First-principles data

We ran HSE06 on RuLaBa2O6 (space group P-1) (remark: not the ground state) and found that its computed widest DOS gap near the Fermi level EF is 2.230 eV, its computed HOMO-LUMO gap is 2.230 eV and its max. atomic spin moment ms is 2.202 Bohr magnetons. In experiments on RuLaBa2O6 (P-1), the ordered moment is 1.96 μB (powder, for Ru, neutron diffraction).